{"formula": "ordered W0.5Mo0.5", "sg": "#67", "xc": "EAM (force field)", "mean atomic volume [A^3/atom]": 15.8}
{"formula": "K2AgMnBr6", "sg": "#12", "case": "spins alternating (001) planes", "xc": "PBEsol", "mean atomic volume [A^3/atom]": 28.6}
{"formula": "MnFeGe", "sg": "Pmmn", "case": "+2.4% biaxial strain in the (001) plane", "xc": "PBEsol", "mean atomic volume [A^3/atom]": 13.0}
{"formula": "Cs2RuF6", "sg": "#164", "xc": "r2SCAN", "mean atomic volume [A^3/atom]": 18.6}
{"formula": "Xe", "sg": "#194", "xc": "rev-vdW-DF2", "mean atomic volume [A^3/atom]": 59.8}
{"formula": "In5N4P", "sg": "R3m", "case": "+1% uniaxial strain along [11-20]", "xc": "r2SCAN", "mean atomic volume [A^3/atom]": 17.4}
{"formula": "ordered Al0.5Ga1.5O3", "sg": "#146", "case": "+3% biaxial strain in the (0001) plane", "xc": "PBEsol", "mean atomic volume [A^3/atom]": 9.8}
{"formula": "CS2", "sg": "#166", "xc": "SevenNet-0+D3(BJ) (machine-learned potential)", "mean atomic volume [A^3/atom]": 28.5}
{"formula": "ScZr2As", "sg": "#63", "xc": "r2SCAN", "mean atomic volume [A^3/atom]": 21.0}
{"formula": "Ta2O5", "sg": "#65", "case": "started as Cmmm", "xc": "TPSS", "mean atomic volume [A^3/atom]": 14.1, "measured": "Ta2O5 (Pmmm): volume = 12.73 Å³/atom (diffraction)"}
{"formula": "YNiCu", "sg": "#51", "case": "-1% biaxial strain in the (100) plane", "xc": "PBEsol", "mean atomic volume [A^3/atom]": 17.1}
{"formula": "Pd3TaTeSe7", "sg": "#6", "xc": "rVV10", "mean atomic volume [A^3/atom]": 22.9}
{"formula": "scheelite-type CaMoO4", "sg": "I41/a", "xc": "rVV10", "mean atomic volume [A^3/atom]": 13.2, "measured": "volume = 12.98 Å³/atom (diffraction)"}
{"formula": "RbMg3CdP3", "sg": "#25", "xc": "mBEEF", "mean atomic volume [A^3/atom]": 24.6}
{"formula": "ordered Ga0.5Al0.5BAs2", "sg": "#44", "xc": "PBEsol", "mean atomic volume [A^3/atom]": 18.2}
{"formula": "ordered Hf0.5Ti0.5Se2", "sg": "#15", "xc": "r2SCAN+D3(BJ)", "mean atomic volume [A^3/atom]": 23.5}
{"formula": "Pb2SnO4", "sg": "#139", "case": "at 12 GPa", "xc": "TPSS", "mean atomic volume [A^3/atom]": 14.1}
{"formula": "V6WCr", "sg": "#123", "xc": "PBEsol", "mean atomic volume [A^3/atom]": 13.1}
{"formula": "C11H20N2S3", "sg": "#1", "xc": "SevenNet-0+D3(BJ) (machine-learned potential)", "mean atomic volume [A^3/atom]": 9.1}
{"formula": "Zr2Ga3", "sg": "#63", "xc": "HSE06", "mean atomic volume [A^3/atom]": 18.4, "measured": "Zr2Ga3 (Fdd2): volume = 17.85 Å³/atom (diffraction)"}
{"formula": "Ga3Al2N4P", "sg": "#160", "case": "at 6 GPa", "xc": "r2SCAN", "mean atomic volume [A^3/atom]": 12.1}
{"formula": "BiTlSeTe", "sg": "#187", "xc": "r2SCAN+rVV10", "mean atomic volume [A^3/atom]": 32.2}
{"formula": "Hf6CuAuAl4", "sg": "I4/mmm", "xc": "r2SCAN+rVV10", "mean atomic volume [A^3/atom]": 18.1}
{"formula": "TeO2", "sg": "#46", "xc": "PET-MAD-S 1.6 (machine-learned potential)", "mean atomic volume [A^3/atom]": 16.7, "measured": "TeO2 (P41212): volume = 14.70 Å³/atom (diffraction)"}
{"formula": "PtAuSn6", "sg": "R-3", "xc": "HSE06", "mean atomic volume [A^3/atom]": 24.8}
{"formula": "MgTiPt4Ga2", "sg": "Amm2", "xc": "MACE-MPA-0 (machine-learned potential)", "mean atomic volume [A^3/atom]": 15.7}
{"formula": "C22H12O4", "sg": "#2", "xc": "r2SCAN+D3(BJ)", "mean atomic volume [A^3/atom]": 9.7}
{"formula": "CuAu-I ordered In0.5Ga0.5As", "sg": "#115", "xc": "PET-MAD-S 1.6 (machine-learned potential)", "mean atomic volume [A^3/atom]": 25.6}
{"formula": "Co4P6N12S", "sg": "#217", "xc": "r2SCAN", "remark": "not the ground state", "mean atomic volume [A^3/atom]": 11.8}
{"formula": "CO2 phase III", "case": "+2.4% uniaxial strain along [100]", "xc": "r2SCAN+D3(BJ)", "mean atomic volume [A^3/atom]": 13.8, "measured": "unstrained CO2 (Pa-3): volume = 14.82 Å³/atom (150 K, diffraction)"}
{"formula": "Ba2AlTaO6", "sg": "#225", "xc": "HSE06", "mean atomic volume [A^3/atom]": 12.6}
{"formula": "nevskite (BiSe)", "case": "-1.5% uniaxial strain along [1-100]", "xc": "SevenNet-l3i5+D3(BJ) (machine-learned potential)", "mean atomic volume [A^3/atom]": 29.1, "measured": "unstrained BiSe (Fm-3m): volume = 26.87 Å³/atom (diffraction)"}